DFT results

crystal, symmetry, theory, remark, result, measured
trigonal thallium erbium chromium oxide TlErCr2O8, P-3m1, r2SCAN meta-GGA, 4f levels left out, energy above the ground-state hull 0.0 meV atom⁻¹; D_calc 4.71 g cm⁻³; formation energy E_f calculated with spin–orbit coupling (SOC) -2.216 eV atom⁻¹, -
monoclinic lanthanum aluminum iodide La3Al2I2, C2/m, r²SCAN+rVV10, -, mean atomic volume 32.5 Å^3/atom, volume = 32.04 Å³/atom (diffraction)
triclinic strontium iron oxide Sr14Fe14O39, P1, r²SCAN+U, -, mean atomic volume 12.2 Å^3/atom, -
Ba2MgNbO6, Fm-3m, r2SCAN meta-GGA, -, real part of the dielectric constant at a wavelength of 633 nm 2.8; imaginary part of the dielectric constant at a wavelength of 633 nm 0.12, -